{"formula": "CsIO3", "sg": "R3m", "case": "on the r2SCAN structure", "xc": "G0W0@HSE06", "calculated band gap [eV]": 5.85, "experiment": "band gap = 4.2 eV (powder)"}
{"formula": "Ba₃Bi₂TeO₉", "sg": "P3̄c1, No. 165", "xc": "HSE06+D3", "calculated band gap [eV]": 3.05}
{"formula": "chalcopyrite MgSiP2", "sg": "I-42d", "case": "on the r2SCAN structure", "xc": "HISS", "calculated band gap [eV]": 2.30, "experiment": "band gap = 2.34 eV (chalcopyrite, UV-vis-NIR transmittance)"}
{"formula": "alpha-BaZn2As2", "sg": "Pnma", "case": "on the r2SCAN structure", "xc": "an optimally tuned hybrid with spin-orbit coupling", "calculated band gap [eV]": 0.74, "experiment": "BaZn2As2 (tetragonal ThCr2Si2-type (beta), I4/mmm): band gap = 0.23 eV (ceramic, four-probe dc conductivity)"}
{"formula": "cubic double perovskite barium zinc tungstate", "case": "r2SCAN-optimized structure", "xc": "HSE06", "calculated band gap [eV]": 4.50}
{"formula": "Li₂WO₃(TeO₃)", "sg": "P2₁/c, No. 14", "case": "r2SCAN-optimized structure", "xc": "G0W0@r²SCAN, plus r²SCAN's shift by spin-orbit coupling", "calculated band gap [eV]": 5.67}
{"formula": "HgCl", "sg": "I4/mmm", "case": "on the r2SCAN+rVV10 structure", "xc": "HSE06 with spin-orbit coupling", "calculated band gap [eV]": 3.32, "experiment": "band gap = 3.5 eV"}
{"formula": "defect chalcopyrite zinc gallium selenide", "case": "r2SCAN-optimized structure", "xc": "G0W0@PBE", "calculated band gap [eV]": 2.61, "experiment": "band gap = 2.2 eV (defect chalcopyrite, 298 K, approximate)"}